With Stillinger-Weber (force field), we obtain for wurtzite GaN [P63mc] (+2% uniaxial strain along [1-100], other dimensions held) (remark: without LO-TO splitting) an ω_max(Γ) of 853 cm⁻¹. Measurements on unstrained GaN (P63mc) find a highest zone-centre phonon of 692 cm⁻¹ (300 K, inelastic x-ray scattering). With GGA-PBE, we obtain for natrite (soda ash) ((010) plane strained biaxially by +2%) (remark: without LO-TO splitting) an ω_max(Γ) of 1399 cm⁻¹. Experimentally, Na2CO3 (C2/m) has a highest zone-centre phonon of 1425 cm⁻¹ (film, 80 K, infrared absorption).